First-principles data

According to r2SCAN0, Na₂HfF₆ in P-3m1 has an electronic dielectric constant of 1.88, a wavenumber of the lowest optical phonon at the Γ point of -123 cm-1 and a maximum phonon frequency ω_max at Γ (with NAC) of 633 cm-1.
According to r2SCAN+rVV10, K4(O2)F2 in Cmmm has a formation enthalpy of -1.94 eV/atom.
According to Boltzmann equation in r2SCAN, Ag₆Cd₃Sb₄Se₉S₃ in R3 has a mean relative phonon linewidth at 300 K (BTE, r2SCAN) of 41.39 %.
According to r2SCAN meta-GGA, VW₆O₁₂ in R-3 has a calculated density of 9.13 g/cc, an energy relative to competing phases of 45 meV atom⁻¹ and a cohesive energy (E_coh) of 6.61 eV/atom.
At the r2SCAN meta-GGA level, famatinite InGa₃As₄ shows a net spin moment of 0.00 μ_B/atom.
At the Boltzmann equation in PET-OMat, on a structure that the potential relaxed and DFT didn't level, Sr3Cu4O8 in P21/c (temperature: 300) (remark: without scattering by spins) shows a MLIP-based phonon thermal conductivity in the b direction at 300 K from Boltzmann transport theory of 1.48 W m⁻¹ K⁻¹ and a c-axis κ_lat at 300 K from Boltzmann transport with a machine-learned force field of 3.91 W m⁻¹ K⁻¹.
According to G0W0@r2SCAN, RbTeO₃ in C2/c (gap: G0W0) has a calculated Eg^dir (G0W0, no excitonic effects) of 2.32 eV.
According to r2SCAN meta-GGA, AuInGeTe₄ in I-4 has a net spin moment of 0.00 μ_B/atom.
According to HSE06 hybrid DFT, Li₃LaTi₂Nb₂O₁₂ in R3 has an electronic dielectric constant of 5.05, a wavenumber of the lowest optical phonon at the Γ point of 71 cm-1 and a maximum phonon frequency ω_max at Γ (with NAC) of 870 cm-1.
In experiments on Li (Im-3m), the density is 0.534 g/cm³ (specific gravity) and the cohesive energy is 160 kJ/mol (sublimation enthalpy). According to r2SCAN meta-GGA, Li in Im-3m has a calculated density of 0.55 g/cc, a cohesive energy (E_coh) of 1.58 eV/atom and an electronic DOS g(EF) of 0.433 per eV per atom.
At the r2SCAN meta-GGA level, SrCaGa₄ in P6/mmm shows a root-mean-square Fermi speed ⟨v_F²⟩^(1/2) of 5.87 10⁵ m/s, an intraband plasma frequency for a-axis polarisation of 4.40 eV, an ωp,b of 4.40 eV and a plasma frequency for light polarized along c of 2.91 eV.
According to r2SCAN meta-GGA, Be12SiB6 in P3m1 has a net spin moment of 0.00 μ_B/atom.
According to r2SCAN meta-GGA, the (001) surface plane of NiPtP₄ in P2₁/c (non-spin-polarized) has an E_surf of 1.36 J m-2.
According to r2SCAN meta-GGA, RuCu7H6 in Fm-3m has a shear modulus G of 44 GPa and an elastic modulus (E) of 121 GPa.
At the r2SCAN meta-GGA level, FeB-type ZrGe shows a ρph(300 K) along the best-conducting direction (r2SCAN, SOC-corrected where applicable) of 25.02 μΩ-cm.
Experiment gives PdS2 (Pbca) a band gap of 0.7 eV. At the HSE06 hybrid DFT level, PdS₂ in P2₁/c shows a calculated energy gap of 1.49 eV.
According to r2SCAN meta-GGA, DyAlWO₆ in Pna2₁ (remark: 4f moments left out) has a net spin moment of 0.00 μ_B/atom.
At the r2SCAN+rVV10 level, Li₂Sr₅Ca₁₀Si₄S₁₈ in P3m1 shows a formation enthalpy of -2.06 eV/atom.
At the r2SCAN+rVV10 level, HfBiSb in P4/nmm shows a shear modulus G of 40 GPa and an elastic modulus (E) of 104 GPa.
According to HSE06 hybrid DFT, HfNbO₃N in P2₁ has a mean atomic volume of 11.1 Å³/atom.
According to r2SCAN meta-GGA, KCaWReO8 in I-4 has a bulk elastic modulus of 48 GPa.
According to r2SCAN meta-GGA, ZrOsSb in F-43m has a net spin moment of 0.00 μ_B/atom.
At the r2SCAN meta-GGA level, TaV₅C₃ in C2/m shows a root-mean-square Fermi speed ⟨v_F²⟩^(1/2) of 2.94 10⁵ m/s, an intraband plasma frequency for a-axis polarisation of 3.28 eV, an ωp,b of 3.85 eV and a plasma frequency for light polarized along c of 3.40 eV.
According to Boltzmann equation in PET-MAD, on a structure that the potential relaxed and DFT didn't, Zn₂SnGe₂As₂Se in P-4m2 (temperature: 300) has a relative coherence contribution to the lattice thermal conductivity at 300 K (BTE, machine-learned potential) of 0.53 %, a Γ_4ph/Γ_total of heat-carrying modes (300 K, BTE, ML potential) of 11.1 %, a phonon MFP at 50% of cumulative κL at 300 K from the Boltzmann transport equation with an MLIP of 139.7 nm, a lattice thermal conductivity κa at 300 K (Boltzmann transport, ML potential) of 17.36 W m⁻¹ K⁻¹, a MLIP-based phonon thermal conductivity in the b direction at 300 K from Boltzmann transport theory of 17.36 W m⁻¹ K⁻¹ and a c-axis κ_lat at 300 K from Boltzmann transport with a machine-learned force field of 12.52 W m⁻¹ K⁻¹.
At the r2SCAN meta-GGA level, Ca₃Pr₃Th₂Zn₄ in P4/mmm shows a formation enthalpy of -0.14 eV/atom.
According to Boltzmann equation in PBEsol, Hg₂Ni₃TeO₈ in P4₃32 (temperature: 300) has a phonon ⟨Γ/ω⟩ at 300 K (PBEsol, BTE) of 3.67 %.
According to HSE06 hybrid DFT, Sr₄Cu₂O₇ in C2/m (temperature: 600) has a maximum directional lattice thermal conductivity κ_lat at T = 600 K (BTE with HSE06 force constants) of 1.57 W m⁻¹ K⁻¹, an orientation-averaged phonon thermal conductivity at 600 K excluding phonon-isotope scattering (BTE with the HSE06 hybrid functional) of 1.31 W m⁻¹ K⁻¹, a four-phonon scattering rate normalized to the total rate for heat-carrying phonons at 600 K (BTE at the HSE06 level) of 13.5 %, a κ-weighted median phonon MFP (HSE06, BTE, 600 K) of 8.4 nm, a lattice thermal conductivity κa at 600 K (Boltzmann transport, HSE06 hybrid functional) of 1.19 W m⁻¹ K⁻¹ and a b-axis lattice thermal conductivity at 600 K (HSE06, phonon BTE) of 1.18 W m⁻¹ K⁻¹.
According to a learned potential, harmonic, on a structure that the potential relaxed and DFT didn't, LaAg₂Hg₉ in I4₁/amd (element: La) has a MLIP-predicted lowest ω_opt(Γ) (< 0 if imaginary) of -20 cm-1, a highest Γ-point phonon frequency without LO-TO splitting (machine-learning potential) of 154 cm-1, a lowest phonon frequency at cell-doubling wavevectors from a machine-learning potential (negative if imaginary) of -12 cm-1, a MLIP minimum phonon frequency ω_min (negative if imaginary, otherwise 0) of -20 cm-1 and a MLIP maximum phonon frequency of 156 cm-1.
At the r2SCAN meta-GGA level, the (01-15) surface of Hf2IrAl3 in R-3m shows a work function of 4.07 eV.
According to r2SCAN meta-GGA, the (21-30) surface plane of Hf₅Ge₃B in P6₃/mcm has a work function of 4.38 eV.
According to r2SCAN+rVV10, the (10-11) surface plane of HfTaAs₂ in P-6m2 has an E_surf of 1.94 J m-2.
At the r2SCAN meta-GGA level, the (321) surface plane of LaMg₁₂ in I4/mmm shows an E_surf of 0.88 J m-2.